DFT results

formula; symmetry; system; theory; volume [Å³ per atom]; observed
cubic Nb₆AlBi; Pm3̄, cubic; -; DFT-PBEsol; 17.9; -
monoclinic IrPtNi₂Si₄; Pm, monoclinic; under biaxial strain of -1.2% in the (100) plane; DFT-PBEsol; 13.1; -
trigonal Nb₄CN₃; P3̄m1, trigonal; under biaxial strain of -2.4% in the (112̄0) plane; PET-MAD-S 1.6 (machine-learned potential); 10.5; -
tetragonal ordered GaP₀.₂₅As₀.₂₅Sb₀.₅; I4̄, tetragonal; -; DFT (LDA); 24.0; -
SnPbSSe; R3m; -; DFT-PBEsol; 25.9; -
Fe5Ni; Cmmm; -0.5% uniaxial strain along [100]; DFT-PBEsol; 10.8; -
monoclinic Li₃Al₂Bi₂; C2/m, monoclinic; -; DFT-PBEsol; 22.7; -
monoclinic selenium; C2/m, monoclinic; -; DFT-PBEsol; 21.9; Se (P21/c): volume 29.25 Å³/atom (150 K, diffraction)
rhombohedral ordered InSb₀.₅As₀.₅; R3m, rhombohedral; -; DFT-PBEsol; 31.4; -
cubic perovskite lead titanate; -; -; DFT-PBEsol; 12.0; PbTiO3 (P4mm): volume 12.68 Å³/atom (298 K, diffraction)
orthorhombic GeHfO₄; Cmmm, orthorhombic; -; MACE-MPA-0 (machine-learned potential); 11.2; GeHfO4 (I41/a): volume 10.34 Å³/atom (diffraction)
monoclinic In₃Cu₅O₄; Cm, monoclinic; 5 GPa; DFT-PBE; 15.4; -
CrNiTe2; R3m; -; PET-OMat-S (machine-learned potential); 26.0; -
monoclinic ordered In₀.₇₅Al₀.₂₅P; Cm, monoclinic; -; vdW-DF-cx; 24.7; -
orthorhombic BiInS₂Te; Imm2, orthorhombic; 2 GPa; DFT-PBE; 30.6; -
cubic Pb₂FeNbO₆; Fm3̄m, cubic; ferromagnetic; DFT-PBEsol; 11.8; -